We ran r2SCAN meta-GGA on Hf3SmCaN5 (P63mc) (remark: 4f levels left out) and found that its calculated E_gap is 0.00 eV.

We ran the study of adsorption in HSE06+D4 (starting from r2SCAN+rVV10's structures) on a (11-20)-oriented surface of CdHgS2 (P3m1) and found that its CO adsorption energy (HSE06+D4) is -0.34 eV.

When In2CuKS4 (I-42m) is calculated with DFT (PBEsol), the B0 is 52 GPa.

We ran HSE06, as a correction to r2SCAN+rVV10 on a (0 0 1)-oriented surface of Sn2CdHgLi4S8 (P1) (remark: about 0.5 eV less on a face of like energy) and found that its HSE06 electron affinity is 4.36 eV.

When Y2O7Se2 (I4/m) is calculated with r2SCAN meta-GGA, the ΔHf is -2.28 eV per atom.

We ran r2SCAN meta-GGA on a (1 0 0)-oriented surface of AlCu14Sc (Amm2) (remark: on the ScCu7 side of (100), with the saddle 0.27 eV below the gas) and found that its r2SCAN activation energy for NH3 dissociation from the gas phase is 0.00 eV.

When cubic Laves phase YCo2 (Fd-3m) (no spin) is calculated with r2SCAN meta-GGA, the shear modulus is 47.8 GPa and the E is 129 GPa.

We ran r2SCAN meta-GGA on SnCaF6 (P42/m) and found that its electron effective mass m* is 0.73 m₀.

When ZrScLa3N5 (P2/m) is calculated with r2SCAN meta-GGA, the ΔHf is -1.66 eV per atom.

We ran r2SCAN meta-GGA on Ti2Zr2N3 (Cmmm) and found that its calculated E_gap is 0.00 eV.

When Y5Ge4Se14 (P-1) is calculated with r2SCAN+rVV10, the ρ is 4.86 g/cm³, the E_compound − E_competing phases is 76 meV atom⁻¹, the cohesive energy per atom is 4.54 eV per atom and the DOS at EF is 0.54 per eV per atom.

When Pb2PtHfSn2O12 (P2/c) is calculated with the study of doping limits (r2SCAN, against HSE06's band edges), the p-type Fermi-level pinning energy above the valence-band maximum is 0.10 eV and the n-type pinning energy below the CBM is -0.96 eV.

When L21 SnHfRu2 is calculated with r2SCAN meta-GGA, the shear modulus is 122 GPa and the E is 309 GPa.

We ran r2SCAN+rVV10 on Mg4Se3S (P-6m2) and found that its shear modulus is 41 GPa and its E is 102 GPa.

When the (311) surface of Ni20InSn2B6 (Fm-3m) (no spin) is calculated with r2SCAN meta-GGA, the E_surf is 2.25 J m-2.

When ReWTaC2N (Amm2) is calculated with r2SCAN meta-GGA, the B0 is 397 GPa.

When a (10-15)-oriented surface of beta-gallium germanium telluride is calculated with r2SCAN+D4 (remark: may be polar), the E_surf is 0.73 J m-2.

When Au3W8Ti4 (I4/mmm) is calculated with DFT (PBEsol), the V/N is 15.8 Å³/atom.

We ran r2SCAN meta-GGA on Sb4SiS8 (F-43m) and found that its V/N is 25.9 Å³/atom.

When NaSb4I12Br7Cl24 (P1) is calculated with rev-vdW-DF2, the ρ is 3.59 g/cm³.

When H4S6As4 (P-1) is calculated with HSE06 hybrid DFT, the calculated direct gap Eg^dir is 2.89 eV.

When rutile (titanium dioxide) (ion: H, by: interstitial, directions: 1) is calculated with HSE06 (on a learned potential's structures, which DFT didn't relax again where its forces were small, with any size correction from that potential's own relaxations, and in HSE06's lattice), the HSE06-calculated migration energy Em of H_i along the easiest route is 0.74 eV.

In the lab, PtS (P42/mmc) shows a volume of 18.36 Å³/atom (diffraction). We ran r2SCAN+rVV10 on platinum(II) sulfide (PtS) (P42/mmc) and found that its V/N is 18.5 Å³/atom.

When Ca3CdZnAs2S2 (P21/m) is calculated with r2SCAN meta-GGA, the ion-clamped dielectric constant (r²SCAN) is 7.33.

We ran r2SCAN meta-GGA on KGdC2O6 (R-3) and found that its calculated E_gap is 4.33 eV.

When Ga5Rh6Ta (Cmmm) is calculated with r2SCAN meta-GGA (remark: the magnetic order is undecided), the magnetization M is 0.06 μB/atom.

When PbP3 (R-3m) is calculated with r2SCAN+rVV10, the magnetization M is 0.00 μB/atom.

When a (0001)-oriented surface of Pb2GaHf4N2 (P-6m2) is calculated with r2SCAN meta-GGA, the work function is 4.42 eV.

Experiment gives AgGaS2 (I-42d) a band gap of 2.7 eV (300 K, thermal gap) and a density of 4.72 g/cm³ (chalcopyrite, X-ray). When tetragonal silver gallium sulfide is calculated with PBE0, the calculated direct gap Eg^dir is 2.90 eV, the ρ is 4.62 g/cm³ and the E_compound − E_competing phases is -91 meV atom⁻¹.

When Ag2ZnSiTe4 (I-42m) is calculated with r2SCAN+rVV10, the ρ is 5.77 g/cm³, the E_compound − E_competing phases is 33 meV atom⁻¹ and the cohesive energy per atom is 3.00 eV per atom.

We ran the study of adsorption in the RPA (on RPBE's orbitals and structures) on a (0001)-oriented surface of PtRu (R-3m) (sites: 2) and found that its random-phase approximation (RPA) energy of atop-bound H minus that at its lowest-energy alternative site is -0.02 eV and its RPA energy of atop CO relative to its most stable non-atop site is -0.19 eV.

When HgSb2O6 (P-31m) is calculated with r2SCAN meta-GGA, the B0 is 123 GPa.